iron aluminum silicide (Fe5Al4Si) in #123
functional: TM
magnetic moment: 0.26 μB/atom

Co-Cu-Pd compound CoCuPd8 in #65, P = 6 GPa
functional: GAM
magnetic moment: 0.44 μB/atom

cesium sodium cerium chloride (CsNa2CeCl6) in #146
functional: r2SCAN meta-GGA
magnetic moment: 0.10 μB/atom

Nd2Ir3Pt in R-3m
functional: LDA+U
magnetic moment: 1.02 μB/atom

MnIrPtAu in Pmmm
functional: AM05
magnetic moment: 0.00 μB/atom

MnK2Cl4Br2 in #139
functional: EV93
magnetic moment: 0.33 μB/atom

Ti4CrC4 in I4/m
functional: optB88-vdW
magnetic moment: 0.23 μB/atom

Zr2MoSe3Te3 in #8
functional: rVV10
remark: not the ground state
magnetic moment: 0.22 μB/atom

Co-Ni-Mn compound CoNiMn2 in #123
functional: r2SCAN meta-GGA
magnetic moment: 2.26 μB/atom

Ni-Cu-Zn compound Ni2CuZn in #12
functional: PBEsol+SOC
magnetic moment: 0.01 μB/atom

Rh3NiGa2 in Cmmm
functional: r2SCAN meta-GGA
magnetic moment: 0.31 μB/atom

Ba2CuAuO4 in P4/mmm, -1% biaxial strain in the (100) plane
functional: r2SCAN meta-GGA
magnetic moment: 0.07 μB/atom

spinel MgV2O4 in Fd-3m, +1% biaxial strain in the (001) plane
functional: r2SCAN meta-GGA
remark: not the ground state
magnetic moment: 0.57 μB/atom

cobalt metaborate in #15
functional: HSE06 hybrid DFT
remark: not the ground state
magnetic moment: 0.43 μB/atom

MnFeNiGa in Imm2
functional: SCAN+rVV10
magnetic moment: 1.03 μB/atom
experiment: MnFeNiGa (F-43m): saturation moment per atom = 0.8625 μB (5 K, SQUID magnetometry)

hexagonal SnFe3, biaxial ε∥ = -1.2%, (0001) plane
functional: SCAN+rVV10
magnetic moment: 1.94 μB/atom
experiment: SnFe3 (P63/mmc): net moment = 1.7 μB/atom (at 2 K, by SQUID magnetometry, on a single crystal)